Calculated properties

AlB2-type LuB2 by HSE06+D3 -> volume per atom 11 Å³/atom [measured: volume 11.26 Å³/atom (diffraction)]
wolframite-type MnWO4 by PBE (remark: in its own antiferromagnetic order) -> net magnetic moment μ 0.0 Bohr magnetons per atom
YAH (YAlO3), on the r2SCAN structure by DD-RSH-CAM with spin-orbit coupling -> computed band-gap energy 6.9 eV
cubic CsPbCl3 (#221) by HSE06, corrected for spin-orbit coupling -> computed minimum direct energy gap 1.56 eV
Ba3 Ge1 S5 (#62), on the r2SCAN+rVV10 structure by mTASK -> computed band-gap energy 3.3 eV [measured: band gap 3.0 eV (orthorhombic, single crystal)]
iodargyrite (AgI) by HSE06+D3 -> volume per atom 34 Å³/atom [measured: volume 34.03 Å³/atom (diffraction)]
SbO2 (Pna21) by optB86b-vdW -> formation energy per atom -1.5 eV atom⁻¹ [measured: formation enthalpy -453.6 kJ/mol (298 K, Kubaschewski thermochemical tables)]
Zn4Si2O7(OH)2·H2O (#44) by BLYP -> volume per atom 12 Å³/atom [measured: volume 11.53 Å³/atom (diffraction)]
CoCO3 (R-3c) by r2SCANh -> computed minimum direct energy gap 3.60 eV
C1 K1 N1 (#59) by PBE+D3 -> compression modulus 17 GPa [measured: C1 K1 N1 (cubic, Fm-3m): bulk modulus 14.3 GPa (single crystal, 298 K, derived from single-crystal elastic constants)]
Heusler Ru2MnGa (Fm-3m) by r2SCAN -> formation energy per atom -0.3 eV atom⁻¹
bixbyite-type Tl2O3 by BLYP -> cell parameter a 10.923 angstrom [measured: a = 10.59 Å (D5_3 (bixbyite type), diffraction)]
scheelite-type BaMoO4 (#88) by optB88-vdW -> volume per atom 17 Å³/atom [measured: volume 16.67 Å³/atom (298 K, diffraction)]
rutile-type MnF2, on the r2SCAN+U structure by r2SCAN+U with independent particles and HSE06's gap, where absorption reaches 1 per μm -> computed Eg^opt 5.65 eV [measured: band gap 9.0 eV (rutile)]
LuCoC2 (Amm2) by revPBE -> net magnetic moment μ 0.0 Bohr magnetons per atom
RbPb2Cl5 (rubidium lead chloride) (#14) by r2SCAN0 -> computed band-gap energy 5.6 eV [measured: band gap 4.83 eV (monoclinic)]
SrGa2S4 (strontium gallium sulfide) (#70) by PBE (remark: of the electrons alone, at long wavelengths) -> optical refractive index 2.29, n_max − n_min 0.254
Ca2InNbO6 (P21/c) by B3LYP -> computed band-gap energy 5.3 eV
Co1 Li3 Mn1 Ni1 O6 (#5) by vdW-DF2 -> formation energy per atom -1.9 eV atom⁻¹
KInS2 (potassium indium sulfide) (#15) by revPBE -> volume per atom 31 Å³/atom [measured: volume 27.91 Å³/atom (diffraction)]
alpha-NiS by BEEF-vdW -> compression modulus 101 GPa [measured: bulk modulus 156 GPa (NiAs type, diamond-anvil powder XRD)]
Cs2AgVS4 (cesium silver vanadium sulfide) (#70) by rVV10 -> formation energy per atom -1.1 eV atom⁻¹
half-Heusler YPtSb by PBEsol -> cell parameter a 6.528 angstrom [measured: a = 6.532 Å (powder)]
inyoite (CaB3O3(OH)5·4H2O) by PBE -> elastic modulus C33 50.4 GPa, elastic modulus C44 16.9 GPa, elastic modulus C66 15.7 GPa
full-Heusler Ni2TiSn by rev-vdW-DF2 -> formation energy per atom -0.5 eV atom⁻¹ [measured: formation enthalpy -187 kJ/mol, or -0.485 eV/atom (298 K, direct reaction calorimetry)]
SrAuSi3 (I4mm) by LAK -> vL 4.87 km/s, transverse sound velocity 2.68 km/s, Debye temp. 328 K [measured: Debye temperature 410 K (polycrystal, calorimetric, low-temperature specific heat)]
ErAu2 intermetallic (#139) by rev-vdW-DF2 -> cell parameter a 3.682 angstrom, unit-cell edge length c 8.945 angstrom [measured: a = 3.662, c = 8.92 Å (MoSi2 type)]
fluorite CdF2 by PBE -> electronic dielectric constant 2.86 [measured: electronic permittivity 2.4 (fluorite, 80 K)]
rock-salt NaBr by AM05 -> isotropic shear modulus 11.0 GPa, Young's modulus (isotropic average) 27.6 GPa, isotropic Poisson's ratio 0.250, elastic modulus C11 37.2 GPa, elastic modulus C12 9.0 GPa, elastic modulus C13 9.0 GPa [measured: shear modulus 11.6 GPa, Young's modulus 29.26 GPa (NaCl structure, polycrystal, 298 K, Voigt-Reuss-Hill average of single-crystal constants, from single-crystal elastic constants), Poisson's ratio 0.26 (cubic, 293 K, polycrystal average from single-crystal data), C11 48 GPa (4.2 K), C12 9.7 GPa (rock-salt, single crystal, 293 K)]
CaC2 (calcium carbide) (#139) by r2SCAN+rVV10 -> computed band-gap energy 1.6 eV
corundum-type Mg4Ta2O9 (P-3c1) by PBE+D3 -> volume per atom 11 Å³/atom [measured: volume 10.82 Å³/atom (diffraction)]
FeGe(OH)6 (P1) by vdW-DF2 -> formation energy per atom -1.2 eV atom⁻¹